ZrPt₃ [#194]
functional: EAM (force field)
volume: 17.6 Å³/atom
observed: ZrPt3 (Pm-3m): volume = 15.88 Å³/atom (diffraction)